W3GeO8 (Immm) by DFT-PBEsol => crystallographic density D_x 9.726 g/cm^3, average nearest-neighbour interatomic distance 1.927 Å, a 5.937 Å, lattice parameter b 6.433 Å, unit-cell edge length c 6.724 Å, average distance between Ge and its 6 nearest neighbours 1.876 Å
MgHfAsP (P2/m) by DFT (r2SCAN) => crystallographic density D_x 6.524 g/cm^3, average nearest-neighbour interatomic distance 2.672 Å, a 6.567 Å, lattice parameter b 3.792 Å, unit-cell edge length c 6.678 Å, cell angle beta (conventional cell) 109.1 °
Sr2SbSnBi (P21/m) by DFT (r2SCAN) => crystallographic density D_x 5.516 g/cm^3, average nearest-neighbour interatomic distance 3.108 Å, a 7.107 Å, lattice parameter b 4.718 Å, unit-cell edge length c 11.75 Å, cell angle beta (conventional cell) 107.3 °
BaSrCa2Sb2 (I4mm) by DFT (r2SCAN) => crystallographic density D_x 4.180 g/cm^3, average nearest-neighbour interatomic distance 3.408 Å, average distance between Sr and its 13 nearest neighbours 3.946 Å, average distance between Ba and its 13 nearest neighbours 3.971 Å
Hf4GaPbAs6 (I-42m) by DFT-PBEsol => crystallographic density D_x 10.39 g/cm^3, average nearest-neighbour interatomic distance 2.721 Å, a 5.305 Å, unit-cell edge length c 16.36 Å, ⟨d⟩ from the Ga site to its 8 NNs 2.782 Å
Cd2MgS2Te (P3m1) by DFT (r2SCAN) => crystallographic density D_x 4.414 g/cm^3, average nearest-neighbour interatomic distance 2.579 Å, a 4.263 Å, unit-cell edge length c 10.54 Å, ⟨d⟩ from the Mg site to its 4 NNs 2.606 Å
Rh3PtAl4 (P4/mmm) by DFT (r2SCAN) => crystallographic density D_x 9.397 g/cm^3, average nearest-neighbour interatomic distance 2.588 Å, a 3.033 Å, unit-cell edge length c 11.75 Å, ⟨d⟩ from the Pt site to its 8 NNs 2.626 Å
CsCl-type CoGa by DFT (r2SCAN) => crystallographic density D_x 9.287 g/cm^3, average nearest-neighbour interatomic distance 2.463 Å, a 2.844 Å, ⟨d⟩ from the Co site to its 8 NNs 2.463 Å; vs expt.: a = 2.875 Å (B2)
Ag2HfBr6 (P-31m) by HSE06+D3 => crystallographic density D_x 5.334 g/cm^3, average nearest-neighbour interatomic distance 2.677 Å, a 6.986 Å, unit-cell edge length c 6.435 Å, average distance between Br and its 3 nearest neighbours 2.800 Å
AlSn3C3N (Pm) by hybrid DFT (HSE06) => crystallographic density D_x 6.158 g/cm^3, average nearest-neighbour interatomic distance 2.079 Å, a 5.629 Å, lattice parameter b 3.467 Å, unit-cell edge length c 5.985 Å, cell angle beta (conventional cell) 90.35 °
Zr2AuCd (P4mm) by DFT (r2SCAN) => crystallographic density D_x 9.848 g/cm^3, average nearest-neighbour interatomic distance 2.950 Å, a 3.517 Å, unit-cell edge length c 6.706 Å, ⟨d⟩ from the Cd site to its 9 NNs 2.992 Å
In2Al3AsBi4 (R3m) by DFT (r2SCAN) => crystallographic density D_x 6.213 g/cm^3, average nearest-neighbour interatomic distance 2.733 Å, a 4.509 Å, unit-cell edge length c 55.61 Å, ⟨d⟩ from the Bi site to its 4 NNs 2.798 Å
GaI (C2/m) by rVV10 => crystallographic density D_x 4.295 g/cm^3, average nearest-neighbour interatomic distance 2.657 Å, a 9.065 Å, lattice parameter b 4.693 Å, unit-cell edge length c 7.654 Å, cell angle beta (conventional cell) 111.0 °
Be2Hg5Te7 (R3m) by DFT (r2SCAN) => crystallographic density D_x 7.144 g/cm^3, average nearest-neighbour interatomic distance 2.681 Å, a 4.458 Å, unit-cell edge length c 77.56 Å, ⟨d⟩ from the Be site to its 4 NNs 2.605 Å
TiAuZnSi (Pmmm) by DFT (r2SCAN) => crystallographic density D_x 9.271 g/cm^3, average nearest-neighbour interatomic distance 2.669 Å, a 3.734 Å, lattice parameter b 3.816 Å, unit-cell edge length c 4.253 Å, ⟨d⟩ from the Si site to its 12 NNs 2.785 Å
HfNbCGa (P63mc) by DFT (r2SCAN) => crystallographic density D_x 9.639 g/cm^3, average nearest-neighbour interatomic distance 2.374 Å, a 3.188 Å, unit-cell edge length c 13.82 Å, ⟨d⟩ from the Ga site to its 12 NNs 3.030 Å
BeZn2Te3 (Imm2) by DFT (r2SCAN) => crystallographic density D_x 5.464 g/cm^3, average nearest-neighbour interatomic distance 2.518 Å, a 4.209 Å, lattice parameter b 12.62 Å, unit-cell edge length c 5.978 Å, ⟨d⟩ from the Te site to its 4 NNs 2.583 Å
LaZr2Ir2 (I4/mmm) by DFT (r2SCAN) => crystallographic density D_x 10.27 g/cm^3, average nearest-neighbour interatomic distance 2.821 Å, a 4.566 Å, unit-cell edge length c 10.96 Å, ⟨d⟩ from the Zr site to its 4 NNs 2.694 Å
Ag2HgSiTe4 (I-42m) by DFT (r2SCAN) => crystallographic density D_x 6.277 g/cm^3, average nearest-neighbour interatomic distance 2.643 Å, a 6.325 Å, unit-cell edge length c 12.63 Å, average distance between Ag and its 4 nearest neighbours 2.767 Å
InGa3As3P (Pm) by DFT (r2SCAN) => crystallographic density D_x 5.129 g/cm^3, average nearest-neighbour interatomic distance 2.430 Å, a 6.648 Å, lattice parameter b 4.037 Å, unit-cell edge length c 6.993 Å, cell angle beta (conventional cell) 90.09 °
MgAu3 (I4/mmm) by DFT (r2SCAN) => crystallographic density D_x 14.76 g/cm^3, average nearest-neighbour interatomic distance 2.896 Å, a 4.095 Å, unit-cell edge length c 8.255 Å, ⟨d⟩ from the Mg site to its 12 NNs 2.903 Å
MgAs2 (I4122) by DFT (r2SCAN) => crystallographic density D_x 3.995 g/cm^3, average nearest-neighbour interatomic distance 2.529 Å, a 7.936 Å, unit-cell edge length c 4.597 Å, average distance between Mg and its 4 nearest neighbours 2.666 Å
Hf3SnSe5Te3 (P3m1) by r²SCAN+rVV10 => crystallographic density D_x 7.174 g/cm^3, average nearest-neighbour interatomic distance 2.755 Å, a 3.849 Å, unit-cell edge length c 25.83 Å, ⟨d⟩ from the Sn site to its 6 NNs 2.806 Å
RbYS2 (P-3m1) by DFT (r2SCAN) => crystallographic density D_x 3.574 g/cm^3, average nearest-neighbour interatomic distance 2.920 Å, a 4.036 Å, unit-cell edge length c 7.853 Å, ⟨d⟩ from the Y site to its 6 NNs 2.771 Å
MgZn2CdTeSSe2 (Pm) by hybrid DFT (HSE06) => crystallographic density D_x 4.678 g/cm^3, average nearest-neighbour interatomic distance 2.490 Å, a 7.259 Å, lattice parameter b 4.202 Å, unit-cell edge length c 7.256 Å, cell angle beta (conventional cell) 110.2 °
AlNO4 (I-4) by DFT (r2SCAN) => crystallographic density D_x 2.672 g/cm^3, average nearest-neighbour interatomic distance 1.439 Å, a 4.511 Å, unit-cell edge length c 6.410 Å, ⟨d⟩ from the N site to its 4 NNs 1.372 Å
Mn5Hg2S6Se (Imm2) by hybrid DFT (HSE06) (remark: not the ground state) => crystallographic density D_x 4.644 g/cm^3, average nearest-neighbour interatomic distance 2.490 Å, a 4.103 Å, lattice parameter b 4.103 Å, unit-cell edge length c 40.24 Å, ⟨d⟩ from the Mn site to its 4 NNs 2.476 Å
YbMn2Sb2 (P-3m1) by DFT (r2SCAN) (remark: not the ground state) => crystallographic density D_x 6.671 g/cm^3, average nearest-neighbour interatomic distance 2.857 Å, a 4.530 Å, unit-cell edge length c 7.373 Å, ⟨d⟩ from the Mn site to its 7 NNs 2.979 Å; vs expt.: a = 4.522, c = 7.439 Å (diffraction)
TiTaWRh (F-43m) by DFT (r2SCAN) => crystallographic density D_x 13.60 g/cm^3, average nearest-neighbour interatomic distance 2.734 Å, a 6.315 Å, ⟨d⟩ from the W site to its 8 NNs 2.734 Å
RhAu2Zn4 (I4/mmm) by DFT (r2SCAN) => crystallographic density D_x 11.23 g/cm^3, average nearest-neighbour interatomic distance 2.673 Å, a 5.567 Å, unit-cell edge length c 7.235 Å, ⟨d⟩ from the Au site to its 12 NNs 2.849 Å
HfNb3Ru2Zn2 (I4mm) by DFT (r2SCAN) => crystallographic density D_x 10.05 g/cm^3, average nearest-neighbour interatomic distance 2.740 Å, a 4.303 Å, unit-cell edge length c 14.11 Å, average distance between Hf and its 8 nearest neighbours 2.812 Å, average distance between Nb and its 8 nearest neighbours 2.773 Å
SrAu2Sn2 (I4/mmm) by DFT (r2SCAN) => crystallographic density D_x 9.425 g/cm^3, average nearest-neighbour interatomic distance 2.920 Å, a 4.600 Å, unit-cell edge length c 11.97 Å, ⟨d⟩ from the Sn site to its 4 NNs 2.823 Å